With MACE-MPA-0 (machine-learned potential), we obtain for ScGaO3 (space group Cm) a formation energy from the elements of -2.77 eV atom⁻¹.
With PBE, we obtain for PtFe (space group Pm-3m, cubic) (remark: not the ground state) a DOS within ~0.2 eV of EF of 1.340 states/eV per atom, a mean magnitude of the group velocity on the Fermi surface of 3.080 10⁵ m/s, a spin polarization ratio near the Fermi energy of -81.30 % and a maximum spin magnetic moment on a single atom of 3.021 μB. Measurements on PtFe (P4/mmm) find an ordered moment of 2.8 μB (for Fe).
With rSCAN, we obtain for Cd2AsCl (space group P3m1, trigonal) (-3.6% (0001) biaxial strain) a computed E_gap of 0.00 eV.
Calculations on AlInO3 (space group R3, rhombohedral) with PBEsol yield a cell parameter a of 5.254 Å, a lattice parameter c of 13.63 Å, a ρ_calc of 5.803 g/cm3 and an avg. NN distance rNN of 1.956 Å.
Calculations on L12 NiFe3 (space group Pm-3m, cubic) with PBEsol yield a c12 of 147.1 GPa, a c44 of 153.5 GPa, a maximum spin magnetic moment on a single atom of 1.814 μB, a Hill-averaged Poisson ratio of 0.269, a longitudinal acoustic velocity (polycrystalline average) of 5.928 km s⁻¹ and a vt (polycrystal) of 3.333 km s⁻¹.
Calculations on GeSi3 (space group P3m1, trigonal) with PBE yield a lowest optical-branch frequency at the BZ center (negative for an imaginary mode) of 86.05 cm^-1.
With PBE, we obtain for HfO2 (space group C2/m, monoclinic) (remark: doubtful: it includes the strain energy of another functional's geometry) a formation energy from the elements of -3.40 eV atom⁻¹. Measurements on HfO2 (phase not stated) find a formation enthalpy of -1145 kJ/mol, or -3.956 eV/atom (298 K).
With PBEsol, we obtain for In2Ge2O7 (space group Fd-3m) an εs of 20.0.
With WC, we obtain for ScInO3 (space group P63/mmc) a computed direct band gap of 2.107 eV.
With r2SCAN, we obtain for Cd2SnMgS4 (space group C2/m, monoclinic) (under 12 GPa) a cell parameter a of 12.26 Å, a lattice parameter b of 3.736 Å, a lattice parameter c of 6.511 Å, a ρ_calc of 5.617 g/cm3, an avg. NN distance rNN of 2.594 Å and an average nearest-neighbor distance at the 6-coordinate S site of 2.640 Å.
Calculations on Ni2Fe (space group I4/mmm, tetragonal) with r2SCAN (remark: without LO-TO splitting) yield a top zone-centre optical mode of 289 cm^-1.
With PBEsol, we obtain for TiS2 (space group P6_3/mmc, hexagonal) ([0001] axis strained uniaxially by -1.5%) a computed E_gap of 0.00 eV. In experiments on unstrained TiS2 (P-3m1), the band gap is 0.2 eV (approximate, degenerate semiconductor).